DFT results

r2SCAN meta-GGA gives rhombohedral Ca2BiTaO6 (R-3) a volume per atom of 14.1 Å³/atom.
r2SCAN meta-GGA predicts that orthorhombic YPt2Cu3 (Imm2) has a volume per atom of 15.8 Å³/atom.
r2SCAN meta-GGA gives tetragonal LaHf2Co2 (I4/mmm) a volume per atom of 19.8 Å³/atom.
r2SCAN meta-GGA predicts that Mn4Zn9 (I-43m) has a volume per atom of 14.3 Å³/atom.
r2SCAN meta-GGA gives Sr2CuAg3 (Fmmm) a volume per atom of 25.6 Å³/atom.
r²SCAN+rVV10 predicts that trigonal Ba6As3Br2Cl (P-3m1) has a volume per atom of 37.3 Å³/atom.
r2SCAN meta-GGA gives monoclinic strontium gallate (SrGa2O4) (P2_1) a volume per atom of 14.5 Å³/atom. As measured, SrGa2O4 (P21/c) has a volume of 14.42 Å³/atom (diffraction).
r²SCAN+rVV10 gives orthorhombic CsK2HgBr5 (Immm) a volume per atom of 36.4 Å³/atom.
r2SCAN meta-GGA gives tetragonal Ca2PtCu3Sn4 (P-4m2) a volume per atom of 21.4 Å³/atom.
r2SCAN meta-GGA gives orthorhombic Ca3Ni2Ge2 (Pbcm) a volume per atom of 20.4 Å³/atom.
r²SCAN+rVV10 predicts that rhombohedral Rb3LiPa3S8 (R-3m) has a volume per atom of 29.1 Å³/atom.
r²SCAN+rVV10 gives DyCdInCl6 (P-31c) a volume per atom of 29.9 Å³/atom.
r2SCAN meta-GGA gives tetragonal Pd6AlSe2 (I4mm) a volume per atom of 17.0 Å³/atom.
r2SCAN meta-GGA predicts that orthorhombic Mg5Pd2Ag (Pbam) has a volume per atom of 17.6 Å³/atom.
r2SCAN meta-GGA predicts that orthorhombic TlCoPaS3 (Cmcm) has a volume per atom of 23.4 Å³/atom.
r2SCAN meta-GGA gives orthorhombic Y2FeCoAl4 (Amm2) a volume per atom of 18.1 Å³/atom.